DFT results

In the lab, unstrained GeHf2 (I4/mcm) shows a = 6.596, c = 5.291 Å (polycrystal, X-ray powder diffraction). With r²SCAN, we obtain for GeHf₂ [No. 140] (+1.5% uniaxial strain along [001]) a lattice constant a of 6.576 angstrom, a lattice constant c of 5.373 angstrom, a mass density of 12.28 g/cc, a ⟨d_NN⟩ of 2.779 angstrom, a shortest Ge–neighbor distance in the first coordination shell of 2.687 angstrom and a longest center-to-vertex distance in the Ge coordination polyhedron of 2.825 angstrom. Calculations on BaMn₂O₆Y [No. 123] with HSE06 yield a DOS within ~0.2 eV of E_F of 0.084 states/eV per atom, a spin polarization P close to the Fermi level of 100 % and a largest on-site spin moment of 3.039 Bohr magnetons. With PBEsol, we obtain for Cl₆KV [No. 216] a double refraction (n_e − n_o) of 0.000. With vdW-DF2, we obtain for ordered Cd₀.₃₇₅Zn₀.₆₂₅S₀.₇₅Te₀.₂₅ [No. 156] a harmonic mean of the directional hole effective masses of 0.282 m_0.